First-principles data

Ti3NbZn8 intermetallic in P3m1
functional: r2SCAN
a-axis length: 5.032 Å
unit cell dimension c: 8.072 Å

MnNi4Ge (manganese nickel germanide) in C2/m
functional: r2SCAN
a-axis length: 8.036 Å
cell length b: 3.474 Å
unit cell dimension c: 5.142 Å
theoretical density: 8.814 g/cm³
mean distance to the closest neighbouring atom: 2.496 Å
β (conventional cell): 108.0 degrees

orthorhombic strontium stannate in Pnma, Ca-on-Sr substitution, 1 in every 8 substituted
functional: r2SCAN
a-axis length: 5.726 Å
cell length b: 8.066 Å
unit cell dimension c: 5.699 Å
average distance from the dopant site to its 8 nearest neighbors: 2.609 Å
ΔV_atom/V_atom: -0.720 %

Ta2Ni3Zn intermetallic in P6_3/mmc, W-on-Ta substitution, 1 in every 12 substituted
functional: r2SCAN
a-axis length: 4.841 Å
unit cell dimension c: 7.676 Å
average distance from the dopant site to its 16 nearest neighbors: 2.825 Å
ΔV_atom/V_atom: -0.433 %

Mg6ZnGa2 intermetallic in P-62m
functional: r2SCAN
a-axis length: 7.823 Å
unit cell dimension c: 3.301 Å
theoretical density: 3.328 g/cm³
mean distance to the closest neighbouring atom: 2.832 Å
average distance from Ga to its 11 nearest neighbors: 2.987 Å

strontium metatantalate in Pnma, As-on-O substitution (site 2 of 4), 1 in every 24 substituted
functional: r2SCAN
a-axis length: 11.28 Å
cell length b: 7.772 Å
unit cell dimension c: 5.633 Å
average distance from the dopant site to its 2 nearest neighbors: 2.507 Å
ΔV_atom/V_atom: 4.031 %

Ba2ZnAsSb in P2_1/m, Se-on-As substitution, 12.5% Se-doped
functional: r2SCAN
a-axis length: 7.879 Å
cell length b: 4.631 Å
unit cell dimension c: 10.09 Å
average distance from the impurity site to its closest neighbour: 2.441 Å
ΔV_atom/V_atom: -0.402 %

tetragonal Cu3AsS4, Ge-on-Cu substitution (site 1 of 2), 1 in every 12 substituted
functional: r2SCAN
a-axis length: 5.352 Å
unit cell dimension c: 10.49 Å
average distance from the dopant site to its 4 nearest neighbors: 2.224 Å
ΔV_atom/V_atom: 3.675 %

MoSi2-type Zr2Cu
functional: r2SCAN
a-axis length: 3.220 Å
unit cell dimension c: 11.18 Å
theoretical density: 7.049 g/cm³
mean distance to the closest neighbouring atom: 2.853 Å
minimum distance between any two atoms: 2.853 Å
measured: a = 3.22, c = 11.183 Å (C11b)

SrMg9Pd3 intermetallic in P-1
functional: PBEsol
a-axis length: 5.609 Å
cell length b: 7.349 Å
unit cell dimension c: 7.504 Å

LaPt intermetallic in Cmcm
functional: r2SCAN
a-axis length: 3.991 Å
cell length b: 11.18 Å
unit cell dimension c: 4.532 Å
measured: a = 3.974, b = 11.037, c = 4.558 Å (on the paper's own axes)

Sr3Ti2O6 in I4/mmm, N substituting for O (next to 1 Ti), 3.33% N
functional: r2SCAN
a-axis length: 3.910 Å
unit cell dimension c: 20.11 Å
average distance from the impurity site to its closest neighbour: 1.788 Å
ΔV_atom/V_atom: 0.267 %

ZnInAlTe4 (zinc indium aluminum telluride) in I-4, Hf-on-In substitution, 1 in every 5 substituted
functional: r2SCAN
a-axis length: 6.238 Å
unit cell dimension c: 11.88 Å
average distance from the dopant site to its 4 nearest neighbors: 2.780 Å
ΔV_atom/V_atom: 0.439 %

Ni5As2 (nickel arsenide) in C2/c
functional: r2SCAN
a-axis length: 7.679 Å
cell length b: 11.22 Å
unit cell dimension c: 4.978 Å

pyrite-type tin dioxide, Si-on-O substitution, 3.12% Si-doped
functional: HSE06
a-axis length: 5.154 Å
average distance from the dopant site to its 3 nearest neighbors: 2.187 Å
ΔV_atom/V_atom: 4.042 %

Co21Ga2B6 in Fm-3m, P substituting for B, 1 in 6
functional: r2SCAN
a-axis length: 10.49 Å
average distance from the dopant site to its 8 nearest neighbors: 2.162 Å
ΔV_atom/V_atom: 2.678 %